{"compound": "BaCaMgTe3", "space_group": "R3m, #160", "method": "evGW0 from r2SCAN", "smallest direct gap from eigenvalue self-consistent GW0 [eV]": 3.01}
{"compound": "ZnInSbTe", "space_group": "Cc, #9", "method": "evGW0 from r2SCAN", "smallest direct gap from eigenvalue self-consistent GW0 [eV]": 1.19}
{"compound": "SnGe2O6", "space_group": "P-31m", "method": "evGW0 from r2SCAN", "smallest direct gap from eigenvalue self-consistent GW0 [eV]": 4.30}
{"compound": "Co2Al4O9", "space_group": "P-3c1, #165", "method": "evGW0 from r2SCAN", "smallest direct gap from eigenvalue self-consistent GW0 [eV]": 4.03}
{"compound": "chalcopyrite beryllium silicon nitride", "method": "evGW0 from r2SCAN", "smallest direct gap from eigenvalue self-consistent GW0 [eV]": 5.89}
{"compound": "wurtzite aluminum arsenide", "method": "evGW0 from r2SCAN", "smallest direct gap from eigenvalue self-consistent GW0 [eV]": 2.98, "experiment": "AlAs (zincblende, F-43m): smallest direct gap 3.03 eV (300 K, excitonic gap, photoluminescence)"}
{"compound": "Mg2ZnN2", "space_group": "P3m1, #156", "method": "evGW0 from r2SCAN", "smallest direct gap from eigenvalue self-consistent GW0 [eV]": 2.19}
{"compound": "ScAsSe2S", "space_group": "P21/m", "method": "evGW0 from r2SCAN", "smallest direct gap from eigenvalue self-consistent GW0 [eV]": 2.17}
{"compound": "Sr2OCl2", "space_group": "Ibam, #72", "method": "evGW0 from r2SCAN", "smallest direct gap from eigenvalue self-consistent GW0 [eV]": 6.14}
{"compound": "ordered Zr0.5Ti0.5Ta2O4N2", "space_group": "P-1, #2", "method": "evGW0 from r2SCAN", "smallest direct gap from eigenvalue self-consistent GW0 [eV]": 3.96}
{"compound": "Ge3SiO8", "space_group": "P-4", "method": "evGW0 from r2SCAN", "smallest direct gap from eigenvalue self-consistent GW0 [eV]": 8.19}
{"compound": "CdP2 (cadmium diphosphide)", "space_group": "Pna21, #33", "method": "evGW0 from r2SCAN", "smallest direct gap from eigenvalue self-consistent GW0 [eV]": 2.60, "experiment": "CdP2 (P43212): band gap 2.02 eV (single crystal, 293 K)"}
{"compound": "BeGeN2", "space_group": "P-4m2", "method": "evGW0 from r2SCAN", "smallest direct gap from eigenvalue self-consistent GW0 [eV]": 5.05, "experiment": "BeGeN2 (Pmc21): band gap 4.9 eV (powder, diffuse reflectance)"}
{"compound": "PbSe4", "space_group": "P212121, #19", "method": "evGW0 from r2SCAN", "smallest direct gap from eigenvalue self-consistent GW0 [eV]": 1.84}
{"compound": "MgGa2Se2S2", "space_group": "R-3m, #166", "method": "evGW0 from r2SCAN", "smallest direct gap from eigenvalue self-consistent GW0 [eV]": 3.09}
{"compound": "CH2B3N3", "space_group": "Pmm2, #25", "method": "evGW0 from r2SCAN", "smallest direct gap from eigenvalue self-consistent GW0 [eV]": 7.01}